Calculations on CsRbMnHgF$_6$ in P4/nmm with HSEsol yield a largest spin moment on one atom of 3.012 μB.

With PBE, we obtain for PtNi$_7$Si$_8$ in Cm a shortest distance from Pt to its first shell of neighbours of 2.383 Å and a longest distance from Pt to its first shell of neighbours of 2.756 Å.

With PBEsol, we obtain for GaSb in Pm-3m a density of states within about 0.2 eV of the Fermi level of 0.525 states/eV per atom and a mean Fermi velocity of 12.69 10⁵ m/s.

With PBEsol+SOC, we obtain for W$_2$GeSi$_3$ in P2/m a density of states within about 0.4 eV of the Fermi level of 0.158 states/eV per atom.

Calculations on LiAgSe in P4/nmm ((001)-plane biaxial strain: +1%) with PBEsol yield an energy relative to the unstrained cell of 0.925 meV/atom and a mean in-plane stress, positive in tension of 0.828 GPa.

Calculations on Ta3WN4 in Imm2 (+2% biaxial strain in the (010) plane, other dimensions held) with LAK yield a density of states within about 0.2 eV of the Fermi level of 0.265 states/eV per atom.

With PBEsol, we obtain for Zr$_6$AlSb in C2/m ((001)-plane biaxial strain: +2%) a longest distance from Sb to its first shell of neighbours of 3.217 Å and a strain normal to the (001) plane of -2.342 %.

With PBEsol, we obtain for MgZnSnSe$_4$ in I-4 ([001], [100] shear strain component = +0.75%) a calculated band gap of 1.19 eV.

Calculations on Rb$_2$HfF$_6$ in P-3m1 with PBE yield a density of 4.654 g/cm³, a mean distance to the nearest neighbour of 2.226 Å, a lattice constant a of 6.220 Å, a lattice constant c of 4.935 Å and a mean distance from the Hf site to its 6 nearest neighbours of 2.012 Å. In experiments on Rb2HfF6 (P-3m1), a = 6.14, c = 4.82 Å (hexagonal, powder, X-ray diffraction card).

With HSE06@PBE, we obtain for NaAsNF in R3m a calculated band gap of 2.47 eV.

Calculations on Ge2N2O in Cmc21 with PBEsol yield a formation energy of -0.65 eV per atom.

With LDA, we obtain for S in P3$_1$21 (remark: doubtful: it includes the strain energy of another functional's geometry) an energy relative to the Pm-3m structure of -290.9 meV/atom.

With PET-MAD-S 1.6 (machine-learned potential), we obtain for Sn3Ge4Te7 in C2/m (-3% biaxial strain in the (010) plane) an energy relative to the unstrained cell of 14.98 meV/atom and a mean in-plane stress, positive in tension of -2.900 GPa.

With MEAM (force field), we obtain for MnFeCo$_6$ in P4/mmm an elastic constant C44 of 101.0 GPa, a Poisson's ratio (Hill average) of 0.331, a longitudinal speed of sound in a polycrystal of 5.944 km/s, a transverse speed of sound in a polycrystal of 2.990 km/s and an elastic Debye temperature of 445.6 K.

Calculations on Cd2SSe in P4/nmm with MACE-MPA-0 (machine-learned potential) (remark: doubtful: it includes the strain energy of another functional's geometry) yield a formation energy of -0.49 eV per atom.

With MACE-MPA-0 (machine-learned potential), we obtain for LiAuS2 in Pnnm a formation energy of -0.48 eV per atom.

Calculations on Ga$_4$P$_3$As in Amm2 with PBEsol yield a calculated band gap of 1.26 eV. Experiment gives GaP0.75As0.25 (alloy, F-43m) a band gap of 2.12 eV (300 K, indirect, single-crystal epitaxial film, optical measurement).

With PBE+D3(BJ), we obtain for AlBN$_2$ in Amm2 a lattice constant a of 6.556 Å, a lattice constant b of 2.763 Å, a lattice constant c of 15.00 Å, a density of 2.413 g/cm³ and a mean distance to the nearest neighbour of 1.560 Å.

Calculations on CuAu-ordered GaAlN$_2$ in P-4m2 with PET-OMat-S+D3(BJ) (machine-learned potential) yield an energy relative to the Cm structure of 8.81 meV/atom.

With r2SCAN, we obtain for HfSeTe in P-6m2 (keeping the MoSeTe lattice) a density of states within about 0.2 eV of the Fermi level of 0.647 states/eV per atom.

Calculations on LuAlO3 in P63/mmc (-1.5% biaxial strain in the (10-10) plane) with PET-OMAD-S (machine-learned potential) yield an energy relative to the unstrained cell of 5.354 meV/atom and a mean in-plane stress, positive in tension of -4.511 GPa.

With PBE, we obtain for Mn$_4$Te$_3$Se in R-3m (remark: doubtful: it includes the strain energy of another functional's geometry) a formation energy of -0.12 eV per atom.

With CHGNet 0.3.0 (machine-learned potential), we obtain for InBi in Fm-3m a volume of 32.9 Å³ per atom. Experimentally, InBi (P4/nmm) has a volume of 29.88 Å³/atom (diffraction).

With r2SCAN, we obtain for Pt3Zn3Sn2 in Pmm2 (+2% uniaxial strain along [100]) a volume of 16.7 Å³ per atom.

Calculations on In$_2$NAs in P-4m2 with PET-OMAD-S (machine-learned potential) yield a bulk modulus of 83 GPa.

With PET-OMat-S (machine-learned potential), we obtain for Pd$_2$AgLi in Fm-3m a bulk modulus of 96 GPa.

With PBE, we obtain for CHfSiO$_6$ in P1 ((100)-plane biaxial strain: +1%) a calculated smallest direct gap of 4.706 eV.

Calculations on a sheet of GeSe (+1% uniaxial strain in its plane, at right angles to a shortest lattice vector) with PBE yield a calculated band gap of 0.86 eV.

Calculations on GeSi3O8 in C2 (-0.8% uniaxial strain along [010]) with r2SCAN yield a lattice constant a of 7.065 Å, a lattice constant b of 6.995 Å, a lattice constant c of 6.925 Å, a density of 2.765 g/cm³, a mean distance to the nearest neighbour of 1.626 Å and a shortest distance from O to its first shell of neighbours of 1.611 Å.

With PET-MAD-S 1.6 (machine-learned potential), we obtain for Ca$_2$Ge in Fm-3m a formation energy of -0.72 eV per atom.

Calculations on Ti$_5$MoN$_6$ in C2/m (uniaxial strain ∥ [001]: -3.6%) with GFN1-xTB (tight binding) yield an energy relative to the unstrained cell of 6.668 meV/atom and a uniaxial stress, positive in tension of -7.016 GPa.

Calculations on beta-Ag$_2$Te with r2SCAN yield a shortest distance from Te to its first shell of neighbours of 2.868 Å and a longest distance from Te to its first shell of neighbours of 3.188 Å.